Crystal & Symmetry & Theory & Remark & Highest optical phonon frequency at Γ [cm^-1] & experiment \\
\hline
wolframite InTaO$_{4}$ & - & r²SCAN & without LO-TO splitting & 820 & highest zone-centre phonon = 829 cm⁻¹ (powder, Raman scattering) \\
YAlO$_{3}$ & Pbcm & r²SCAN & without LO-TO splitting & 762 & - \\
YSc3O6 & P21/m & r²SCAN & without LO-TO splitting & 681 & - \\
perovskite YScO$_{3}$ & - & r²SCAN & without LO-TO splitting & 663 & - \\